Simulation summary

## monoclinic ordered Hf0.5Ti0.5O2 [P21/c]
r²SCAN+U results
theoretical E_g: 3.5 eV
lab value: Hf0.5Ti0.5O2 (orthorhombic, Pbcn): optical gap = 3.42 eV (film, annealed, indirect allowed transition, XPS Hf:Ti 0.38:0.62, optical absorption)

## triclinic ZnAg2SiS4 [P1]
DFT (r2SCAN) results
theoretical E_g: 2.3 eV
lab value: ZnAg2SiS4 (Pc): optical gap = 3.28 eV

## trigonal Ag3BaP [P3m1]
DFT (r2SCAN) results
theoretical E_g: 0.0 eV

## tetragonal Fe3Nb5 [P4/mmm]
DFT (r2SCAN) results
theoretical E_g: 0.0 eV

## hexagonal Be5Mn3Nb4 [P-6m2]
DFT (r2SCAN) results
theoretical E_g: 0.0 eV

## high-temperature Ti3Na2Cl8
r²SCANh results
theoretical E_g: 2.0 eV

## tetragonal Co2Sb2O5 [I41/a]
r²SCAN+U+rVV10 results
theoretical E_g: 2.0 eV

## Hf12W3Ir49 [Fm-3m]
DFT (r2SCAN) results
theoretical E_g: 0.0 eV

## rhombohedral ZrScO2 [R-3m]
DFT (r2SCAN) results
theoretical E_g: 0.0 eV

## Ba2ScSbO6 [Fm-3m]
DFT (r2SCAN) results
theoretical E_g: 4.2 eV
lab value: band gap = 4.2 eV (powder, diffuse reflectance)

## tetragonal W4Si [I4/m]
DFT (r2SCAN) results
theoretical E_g: 0.0 eV

## orthorhombic Gd2BaO4 [Pnma]
DFT (r2SCAN) results
theoretical E_g: 3.6 eV

## Mg3WO6 [P21/c]
r²SCANh results
theoretical E_g: 4.5 eV

## trigonal Mo2S7 [P3]
hybrid DFT (HSE06) results
theoretical E_g: 1.5 eV

## α-Fe2O3
DFT (r2SCAN) results
theoretical E_g: 1.5 eV
lab value: band gap = 2.3 eV

## hexagonal Mn6HfGe6 [P6/mmm]
DFT (r2SCAN) results
theoretical E_g: 0.0 eV